Calculated properties

NiAg2Cu3Sn6 (P3m1) was studied in PET-OMat-S (machine-learned potential), where its G_VRH equals 21.47 GPa, its aggregate Young's modulus Y (VRH) equals 58.16 GPa, its single-crystal elastic constant C11 equals 90.64 GPa, its single-crystal elastic constant C12 equals 59.76 GPa, its single-crystal elastic constant C13 equals 51.61 GPa and its single-crystal elastic constant C33 equals 92.78 GPa. Within PBE0, trigonal ordered Si0.5Sn0.5 (P-3m1) (-2% uniaxial deformation along [11-20]) (remark: doubtful) is found to have a calculated min. direct gap of 1.527 eV. Within DFT (r2SCAN), hexagonal TaSn2 (P6222) is found to have an average DOS within approximately ±0.2 eV of the Fermi level of 0.478 states/eV per atom. Within MS2, PbGeSeO6 (P312) is found to have an atomic volume of 12.9 Å^3/atom. Within optPBE-vdW, hexagonal manganese disulphide (P63mc) ((0001)-plane biaxial strain: -1.2%) (remark: doubtful) is found to have a strain energy E_s of 1.874 meV per atom. Within DFT (r2SCAN), Sr3TiFe2O9 (P4/mmm) (-0.8% uniaxial strain along [110]) is found to have a magnetization M of 0.53 μB per atom. trigonal Cr4Zn2CN (P-3m1) was studied in PET-OMat-S (machine-learned potential) (remark: without LO-TO splitting), where its highest Γ-point phonon frequency equals 673 cm^-1. Within DFT-PBEsol, Cu2NiSn3 (Cmmm) is found to have a lowest ω_opt(Γ) (< 0 if imaginary) of 49.47 cm^-1. PdSiS (Pca21) was studied in DFT (r2SCAN), where its speed of sound (shear waves, polycrystal) equals 3.475 km/s and its θ_D^el equals 452.9 K. Within hybrid DFT (HSE06), triclinic Zr8OsRu (P-1) is found to have a calculated energy band gap of 0.00 eV. Within SevenNet-0+D3(BJ) (machine-learned potential), rhombohedral carbon disulphide (R-3m) is found to have an atomic volume of 28.5 Å^3/atom. Within DFT-PBEsol, cubic TiZn7 (Fm-3m) is found to have a volumetric mass density of 7.252 g/cm^3, a nearest-neighbor distance averaged over all atoms of 2.735 Å, a cell parameter a of 7.736 Å and a mean distance d_avg of the 12 nearest atoms from the Ti site of 2.735 Å. CrPd2 (Fmmm) was studied in DFT (LDA), where its average DOS within approximately ±0.4 eV of the Fermi level equals 0.909 states/eV per atom and its highest spin magnetic moment among all atomic sites equals 2.093 μB. C15 ZrCo2 (Fd-3m) (+1.5% biaxial strain in the (001) plane) was studied in DFT-PBEsol, where its average DOS within approximately ±0.2 eV of the Fermi level equals 1.269 states/eV per atom, its strain energy E_s equals 5.801 meV per atom and its average in-plane stress (σ_xx + σ_yy)/2 (tensile > 0) equals 4.501 GPa. Within DFT (r2SCAN), PtPd6Au (P4/mmm) is found to have an average DOS within approximately ±0.2 eV of the Fermi level of 1.794 states/eV per atom. CS14 (R-3m) (at 8 GPa) was studied in G0W0+BSE, where its n_BSE(589 nm) equals 3.018. Within hybrid DFT (HSE06), tetragonal CoNiAs (P4/nmm) (remark: doubtful: it includes the strain energy of another functional's geometry) is found to have a ΔE (vs. P-62m phase) of -33.50 meV per atom. Within PBEsol+DMFT, trigonal NbVI6 (P-31m) (-1.5% uniaxial deformation along [11-20]) is found to have a max. long-lived d moment (PM state) of 2.856 μB and a largest instantaneous d-shell magnetic moment of 3.052 μB. Within HSE06+D3, Cl (C2/m) is found to have an atomic volume of 32.6 Å^3/atom. In experiments on Cl (Cmce), the volume is 27.53 Å³/atom (22 K, diffraction). Within DFT (r2SCAN), SnSbO4 (I-4m2) (on the lattice of SnBiO4) is found to have a nearest-neighbor distance averaged over all atoms of 2.140 Å and a mean distance d_avg of the 6 nearest atoms from the Sb site of 2.153 Å. monoclinic Mg4Ag2Au4InHg (P2/m) was studied in r²SCAN+rVV10+SOC, where its average DOS within approximately ±0.4 eV of the Fermi level equals 0.245 states/eV per atom. Within DFT-PBEsol, cubic Ba2SrRuO6 (Fm-3m) is found to have a magnetization M of 0.19 μB per atom. Within MS0, rhombohedral LiNi5 (R32) is found to have an average DOS within approximately ±0.2 eV of the Fermi level of 0.634 states/eV per atom, a spin polarization ratio near the Fermi energy of -52.85 % and a highest spin magnetic moment among all atomic sites of 0.798 μB. tetragonal MoAu8 (I4/mmm) was studied in vdW-DF-cx, where its magnetization M equals 0.19 μB per atom. Within optPBE-vdW, monoclinic Ta2WTe3S3 (Cm) is found to have a formation energy of -0.63 eV/atom. cubic LiHfCoGe (F-43m) (cell parameters taken from LiHfIrGe) was studied in DFT (r2SCAN), where its G_VRH equals 54.95 GPa, its aggregate Young's modulus Y (VRH) equals 135.7 GPa, its single-crystal elastic constant C11 equals 143.8 GPa, its single-crystal elastic constant C12 equals 55.86 GPa and its single-crystal elastic constant C44 equals 63.80 GPa. monoclinic ordered RbKZnSi0.5Ge0.5 (Cm) was studied in DFT-PBEsol, where its atomic volume equals 31.7 Å^3/atom. Pb3Y2MoO9 (P-3m1) was studied in DFT-PBEsol, where its m_e* equals 0.60 m₀. Within HSE06+D3, NbF5 (P4/n) (at 3 GPa) is found to have a calculated min. direct gap of 7.126 eV. rhombohedral AuRhO2 (R-3m) was studied in DFT-PBEsol (remark: doubtful: two programs disagree under PBEsol), where its median ħω of optical transitions equals 2.659 eV. Within r²SCAN+D3(BJ), rhombohedral Mo4ReS6Te4 (R3m) (at p = 2 GPa) is found to have a ΔV/V of -3.833 %. Within PET-OMat-S (machine-learned potential), hexagonal potassium ytterbium selenide (P63/mmc) (remark: without LO-TO splitting) is found to have a highest Γ-point phonon frequency of 194 cm^-1.